First-principles data

Calculations on MgAu2Al [Fm-3m] with DFT (PBE) yield a bulk modulus of 101 GPa. Calculations on BaHo₂NiO₅ [Immm, no. 71] with hybrid DFT (HSE06) (remark: 4f moments left out) yield a largest atomic moment of 1.62 μB, a magnetisation of 0.00 T and a lead of parallel spins over the best other order of -57 meV per magnetic atom. With DFT (PBE), we obtain for LaPuSn [I4/mmm, no. 139] a magnetic moment of 2.10 μB per atom. Calculations on Th2S3-type Ti₂O₃ with DFT (r2SCAN) yield a density of 5.30 g/cm³, an energy above competing phases of -21 meV/atom and a cohesive energy of 6.74 eV/atom. When Ti2O3 (R-3c) is measured, the cohesive energy is 6.641 eV per atom (heats of formation). When Ti2O3 (corundum, R-3c) is measured, the density is 4486 kg/m³ (calculated density). Calculations on TiNBr [Pca2₁, no. 29] (gap: HSE06, wavelength: 589, thickness: 500) with an independent-particle absorption spectrum (r²SCAN+rVV10, shifted to HSE06's gap) yield a Abbe number of 10.3. Calculations on AgPdCrF₆ [P2/m, no. 10] with r²SCAN+U yield a density of 4.91 g/cm³ and an energy above competing phases of 72 meV/atom. Calculations on CsSiI₃ [R3m, no. 160] with DFT (r2SCAN) yield a volume of 43.4 Å³ per atom. With hybrid DFT (HSE06), we obtain for HfZr₂O₆ [P2₁/c, no. 14] a calculated band gap of 5.34 eV. Calculations on Cs5Nb2S4Br9 [Immm] with r²SCAN+rVV10 yield a bulk modulus of 16 GPa. Calculations on Tb₂RuAl₃ [R-3m, no. 166] with DFT (PBE) yield a volume of 19.4 Å³ per atom. With DFT (r2SCAN), we obtain for EuOF [P4/nmm, no. 129] a magnetic moment of 2.00 μB per atom. Calculations on RbKCdBr₄ [Cmcm, no. 63] with DFT (r2SCAN) yield a magnetic moment of 0.00 μB per atom. With r²SCAN+D4, we obtain for CuF₂ [P4₂/n, no. 86] a volume of 11.1 Å³ per atom. When CuF2 (P21/c) is measured, the volume is 11.57 Å³/atom (diffraction). Calculations on YCuOS [P4/nmm, no. 129] with DFT (r2SCAN) yield a volume of 15.1 Å³ per atom. Calculations on Sn4SF6 [R3] with rev-vdW-DF2 yield a density of 4.82 g/cm³ and an energy above competing phases of 43 meV/atom. With DFT (PBE), we obtain for MgNiMn₂O₆ [R3, no. 146] a volume of 9.7 Å³ per atom. Calculations on CuVO₃ [R3c, no. 161] with DFT (r2SCAN) yield a formation energy of -1.85 eV per atom. Calculations on ThPaO2Cl5 [Cmcm] (no spin) with DFT (r2SCAN) yield a volume of 28.5 Å³ per atom. With DFT (r2SCAN), we obtain for WRh₆Pt₂Zn [P2/m, no. 10] a density of 14.68 g/cm³, a cohesive energy of 5.55 eV/atom and a states at Fermi level of 0.93 per eV per atom. With DFT (r2SCAN), we obtain for Ba₃CuPdO₅ [Cmmm, no. 65] a magnetic moment of 0.00 μB per atom. With DD-r²SCANH with spin-orbit coupling, we obtain for BaBi₂Ta₂O₉ [I4/mmm, no. 139] an excess of the least direct gap over the band gap by DD-r2SCANH of 0.27 eV. With r²SCAN+rVV10, we obtain for BaHfCl₆ [R-3, no. 148] a bulk modulus of 20 GPa. Calculations on UTa₄C₅ [P6₃/mmc, no. 194] with DFT (r2SCAN) (remark: the magnetic order is undecided) yield a largest atomic moment of 1.12 μB, a magnetisation of 0.00 T, a size of the spin polarisation at Fermi level of 0.0 % and a lead of parallel spins over the best other order of -1 meV per magnetic atom. Calculations on Ni₂O₃ [R-3c, no. 167] with DFT (r2SCAN) yield a magnetic moment of 0.80 μB per atom. With DFT (PBE), we obtain for TaON [Pca2₁, no. 29] (no spin) a density of 11.02 g/cm³ and a cohesive energy of 7.36 eV/atom. With r²SCAN0, we obtain for Na₂CaMgF₆ [R3, no. 146] a calculated band gap of 10.35 eV. Calculations on TaCoCuAl₄ [P4/mmm, no. 123] with DFT (r2SCAN) yield a bulk modulus of 148 GPa. Calculations on BaBe₄As₂Se₂ [Amm2, no. 38] with rev-vdW-DF2 yield a calculated band gap of 1.35 eV. Calculations on BaBeSi₂O₆ [P1, no. 1] with DFT (r2SCAN) yield a volume of 12.0 Å³ per atom. With r²SCAN+U, we obtain for RbCoF₅ [P4/m, no. 83] a magnetic moment of 0.00 μB per atom. Calculations on MgFeF6 [C2] with r²SCAN+U yield a density of 3.56 g/cm³ and an energy above competing phases of 39 meV/atom. With r²SCAN+rVV10, we obtain for Cs₂Rb₃Li₂F₇ [I4/mmm, no. 139] a formation energy of -2.97 eV per atom.